Calculated properties

crystal; symmetry; case; theory; remark; result; observed
ScRh2NiB; P4/mmm, no. 123; biaxially strained by -1.5% in the (110) plane; r²SCAN; without LO-TO splitting; highest zone-center phonon 662 cm-1; -
ScTiPtGa; P4mm, no. 99; -; HSE12; without LO-TO splitting; highest zone-center phonon 272 cm-1; -
CuAgHgSnS4; I-4; +0.75% biaxial strain in the (001) plane; PBEsol; -; lowest optical phonon at the zone centre (negative if imaginary) 33.95 cm⁻¹; -
CoNiGeSi3; R3m, no. 160; uniaxially strained by -0.8% along [0001]; PBEsol; -; lowest optical phonon at the zone centre (negative if imaginary) 99.10 cm⁻¹; -
HfTiSe2Te2; P3m1, no. 156; -; r2SCAN+rVV10; -; lowest optical phonon at the zone centre (negative if imaginary) 22.10 cm⁻¹; -
InGa3N4; R3m; -; evGW@r2SCAN; -; calculated smallest direct gap 1.837 eV; In0.25Ga0.75N (alloy, wurtzite, P63mc): band gap 2.71 eV (film, spectroscopic ellipsometry)
ScGaO3; Pcca, no. 54; -; r²SCAN; -; electron effective mass 0.48 m_e; -
Pt2CuSi; P4/mmm, no. 123; -; r²SCAN; -; "resistivity times mean free path, ρλ (in the basal plane) 11.52 10⁻¹⁶ Ω m²; resistivity times mean free path, ρλ (along c) 10.62 10⁻¹⁶ Ω m²"; -